| compound | symmetry | case | functional | remark | result | measured |
|---|---|---|---|---|---|---|
| Cu2InGaSe4 | I-4 | -1% uniaxial strain along [110] | DFT (PBEsol) | - | calculated band gap 0.0 eV | - |
| Ra2CdSeO6 | Fm-3m | on the lattice of Ra2ZnSeO6 | hybrid DFT (HSE06) | - | lowest zone-center optical phonon frequency (negative if imaginary) 108.8 cm⁻¹ | - |
| Al₅P₃BiSb | R3m | +1.8% shear strain between [1-100] and [0001] | DFT (r2SCAN) | - | calculated band gap 0.0 eV | - |
| SrRuO4F | C2/m | on the lattice of CaRuO4F | hybrid DFT (HSE06) | doubtful | calculated band gap 1.4 eV | - |
| AgLiO | Cmmm | - | DFT (r2SCAN) | - | crystallographic density Dx 5.987 g/cc; mean nearest-neighbor separation 1.980 angstrom; lattice constant a 6.075 angstrom; cell parameter along the b axis 7.918 angstrom; lattice parameter c 3.017 angstrom; mean bond length at the Li site for 3-fold coordination 1.896 angstrom | - |
| TiW₂Se₄Te₂ | P3m1 | - | r2SCAN+rVV10 | - | volume 23 Å³/atom | - |
| B1 indium nitride | - | -2.4% biaxial strain in the (110) plane | SOGGA | - | volume 12 Å³/atom | unstrained InN (P63mc): volume 15.39 Å³/atom (diffraction) |
| Al₃PtTaTi | Amm2 | - | DFT (PBEsol) | - | lowest zone-center optical phonon frequency (negative if imaginary) 83.30 cm⁻¹; electron-phonon coupling constant λ 0.287; electron MFP at room temperature 8.403 nm | - |
| SrCu3O4 | Cmmm | -1.5% uniaxial strain along [010], other dimensions held | DFT (PBEsol) | - | calculated band gap 0.0 eV | - |
| RuTa₃ | Fm3̄m | - | vdW-DF-cx | - | E_f -0.2 eV/atom | - |
| CdZn2HgSeTe3 | Cm | +2% biaxial strain in the (001) plane, other dimensions held | DFT (PBEsol) | - | lowest zone-center optical phonon frequency (negative if imaginary) 27.39 cm⁻¹ | - |
| Bi₂Ca₂O₇ | C2/m | on the lattice of Ca2V2O7 | DFT (PBEsol) | - | lowest zone-center optical phonon frequency (negative if imaginary) -117.2 cm⁻¹ | - |
| LaIrAsO | P4/nmm | - | DFT (PBEsol) | - | E_f -1.9 eV/atom | - |
| SnAu₄Pd | C2/m | +0.75% biaxial strain in the (010) plane | DFT (PBEsol) | without LO-TO splitting | top zone-centre optical mode 148 cm⁻¹ | - |
| Ru₂Nb₂CN₃ | P2/m | - | DFT (r2SCAN) | - | near-Fermi-level density of states (DOS, window half-width ≈ 0.2 eV) 0.409 states/eV per atom | - |
| Be2ZnSSe2 | Cmc21 | - | DFT (PBEsol) | - | volume 18 Å³/atom | - |
| ZnCdSSe | R3m | -4.5% uniaxial strain along [0001] | DFT (r2SCAN) | - | energy relative to the unstrained structure 13.84 meV per atom; longitudinal stress in uniaxial tension (+) or compression (−) -3.835 GPa | - |
| WScMg₂O₆ | C2/m | - | DFT (PBEsol) | - | bulk modulus B0 182 GPa | - |
| GaSCl | P2₁/m | on the lattice of AlSCl | HSE06+D3 | - | calculated minimum direct band gap 4.414 eV | - |
| SnCuAgTi | F4̄3m | - | optB88-vdW | - | volume 17 Å³/atom | - |
| BiAsSe₃ | R3m | at 3 GPa | rVV10 | - | lowest zone-center optical phonon frequency (negative if imaginary) 50.02 cm⁻¹ | - |
| YIn6GaN8 | P3m1 | - | DFT (PBEsol) | - | lowest zone-center optical phonon frequency (negative if imaginary) 31.47 cm⁻¹; average lattice thermal conductivity at room temperature 35.41 W/(m K); lattice thermal conductivity κ⊥ (normal to c) at room temperature 43.48 W/(m K); lattice thermal conductivity in the c direction at room temperature 19.27 W/(m K); direction-averaged lattice contribution to the thermal conductivity at room temperature with every element isotopically pure 35.78 W/(m K) | - |
| stannite HgCu₂GeS₄ | - | - | hybrid DFT (HSE06) | - | calculated band gap 1.1 eV | HgCu2GeS4 (high-temperature orthorhombic, Pmn21): band gap 1.6 eV |
| VMoAl₂N₄ | P3m1 | - | MACE-MPA-0 (machine-learned potential) | - | volume 9 Å³/atom | - |